Computed values

| Formula | Space group | Case | lab value | Theory | Remark | Highest-frequency Γ mode without LO–TO splitting [cm⁻¹] |
|---|---|---|---|---|---|---|
| beta-H₂CdO₂ | - | ε = -1.5% along [0001], all other strain components zero | unstrained H2CdO2 (P-3m1): highest zone-centre phonon 3607 cm⁻¹ (powder, infrared absorption) | MACE-MPA-0+D3(BJ) (machine-learned potential) | without LO-TO splitting | 3714 |
| Ga3 P1 Sb2 | Imm2, No. 44 | -3.6% equibiaxial strain in (010) | - | r2SCAN | without LO-TO splitting | 363 |
| C1 N1 Nb3 | R3m, No. 160 | - | - | PET-OMAD-S (machine-learned potential) | without LO-TO splitting | 622 |
| ordered AlAs₀.₅Sb₀.₅ | R3m, No. 160 | +0.75% equibiaxial strain in (0001) | - | LDA | without LO-TO splitting | 358 |